{"formula": "La2Pt3Si", "sg": "#25", "xc": "AM05", "enthalpy of formation [eV per atom]": -1.06}
{"formula": "Hg6SSeTe4", "sg": "#156", "xc": "Stillinger-Weber (force field)", "remark": "without LO-TO splitting", "highest-frequency Γ mode without LO–TO splitting [cm⁻¹]": 316}
{"formula": "MnFeB2", "sg": "#38", "case": "(001) plane strained biaxially by +1.5%", "xc": "HISS", "N(E) within ~0.2 eV of E_F [states/eV per atom]": 0.206, "spin polarisation in the vicinity of the Fermi level [%]": 14.73, "largest atomic spin magnetic moment [μB]": 3.466, "energy relative to the unstrained structure [meV per atom]": 3.603, "half-trace of the in-plane stress tensor (compression negative) [GPa]": 4.595}
{"formula": "K5RbAu4BrCl", "sg": "#44", "xc": "r2SCAN meta-GGA", "crystal density [g/cc]": 5.340, "nearest-neighbor distance averaged over all atoms [Å]": 3.371, "a [Å]": 5.547, "lattice parameter b [Å]": 5.568, "lattice constant c [Å]": 23.84, "avg. distance from Rb to its 8 NNs [Å]": 3.459}
{"formula": "scandium(III) sulfide", "sg": "#148", "case": "pressure: 1.5 GPa", "xc": "r²SCAN+D3(BJ)", "calculated lowest direct bandgap [eV]": 2.039, "measured": "Sc2S3 (Fddd) at ambient pressure: band gap = 2.53 eV (powder, diffuse reflection spectroscopy)"}
{"formula": "PdNi2Ga", "sg": "#123", "case": "(110) plane strained biaxially by +1.6%", "xc": "GGA-PBEsol", "N(E) within ~0.2 eV of E_F [states/eV per atom]": 0.926, "average Fermi velocity [10⁵ m/s]": 2.494, "spin polarisation in the vicinity of the Fermi level [%]": -45.26, "largest atomic spin magnetic moment [μB]": 0.354, "energy relative to the unstrained structure [meV per atom]": 6.447, "half-trace of the in-plane stress tensor (compression negative) [GPa]": 5.235}
{"formula": "Pb5Se4Te", "sg": "#166", "xc": "LAK", "remark": "doubtful", "conduction-band effective mass [m_0]": 0.18}
{"formula": "B2NP", "sg": "R3m", "xc": "MS0", "calculated lowest direct bandgap [eV]": 2.155}
{"formula": "MgCdSeS", "sg": "#25", "case": "-2.25% equibiaxial strain in (001), other strain components zero", "xc": "HSE03", "remark": "without LO-TO splitting", "highest-frequency Γ mode without LO–TO splitting [cm⁻¹]": 288}
{"formula": "Ac4N2Se3", "sg": "#12", "xc": "GGA-PBEsol", "remark": "doubtful", "⟨ε_∞⟩": 7.509, "n_∞ (orientational average)": 2.740}
{"formula": "strontium oxide", "sg": "#194", "case": "input structure: wurtzite (B4)", "xc": "QSGW", "calculated band gap [eV]": 5.60, "measured": "SrO (Fm-3m): band gap = 5.8 eV"}
{"formula": "K3RbPd2H4", "sg": "Amm2", "xc": "r2SCAN meta-GGA", "crystal density [g/cc]": 3.248, "nearest-neighbor distance averaged over all atoms [Å]": 2.151, "a [Å]": 5.875, "lattice parameter b [Å]": 5.880, "lattice constant c [Å]": 12.42, "avg. distance from Rb to its 5 NNs [Å]": 2.919}